r²SCAN+U+rVV10 run on HgI₃Mn [P1̄] finished: volume = 38.0 Å³/atom
r²SCAN+U run on Fe₁₀O₂₉Sr₁₀ [Pmmm] finished: volume = 11.7 Å³/atom
r²SCAN+U run on Fe₃O₁₃P₃Zn [P2₁/m] finished: volume = 11.6 Å³/atom
r²SCAN+rVV10 run on KCdSbTe3 [P21/m] finished: volume = 35.3 Å³/atom
DFT (r2SCAN) run on Ag₅Mg₄Zn [P4/mmm] finished: volume = 17.5 Å³/atom
DFT (r2SCAN) run on MgPd5 [C2/m] finished: volume = 15.1 Å³/atom
DFT (r2SCAN) run on CeO₁₀Th₄ [R3̄m] finished: volume = 14.4 Å³/atom
DFT (r2SCAN) run on Fe₂Pd₈Sb [C2/m] finished: volume = 15.1 Å³/atom
r²SCAN+rVV10 run on AmAt3 [R-3] finished: volume = 46.4 Å³/atom
DFT (r2SCAN) run on Dy₄Ga₂₁Ni₁₀ [C2/m] finished: volume = 15.0 Å³/atom
r²SCAN+U run on GaO₅V₂ [C2/c] finished: volume = 11.9 Å³/atom
r²SCAN+rVV10 run on Cl₅GaRb₄ [I4] finished: volume = 33.2 Å³/atom
DFT (r2SCAN) run on BaLaNO [Pca2₁] finished: volume = 23.4 Å³/atom
DFT (r2SCAN) run on α-CdO₃Te finished: volume = 15.2 Å³/atom [lab value: CdO3Te (Pnma): volume 14.95 Å³/atom (293 K, diffraction)]
DFT (r2SCAN) run on La₅Ru₂ [C2/c] finished: volume = 30.1 Å³/atom
DFT (r2SCAN) run on Ni₂ScSi [P6₃/mmc] finished: volume = 13.6 Å³/atom
r²SCAN+rVV10 run on Sr₂Te₃Y [C2/m] finished: volume = 33.6 Å³/atom
r²SCAN+rVV10 run on BiCa₄FPb [Cmcm] finished: volume = 27.4 Å³/atom
DFT (r2SCAN) run on Ir₅RuV₆ [P2/m] finished: volume = 13.7 Å³/atom
DFT (r2SCAN) run on H₂Nb₃Sn [Ama2] finished: volume = 13.3 Å³/atom
DFT (r2SCAN) run on Ir₄La₉Ru₂ [P3̄c1] finished: volume = 29.5 Å³/atom
DFT (r2SCAN) run on Ti4MnIr [P4/mmm] finished: volume = 15.0 Å³/atom
r²SCAN+rVV10 run on CdNpS₄Tl₂ [P2/m] finished: volume = 25.1 Å³/atom
DFT (r2SCAN) run on Ni5Zn [P-62m] finished: volume = 10.8 Å³/atom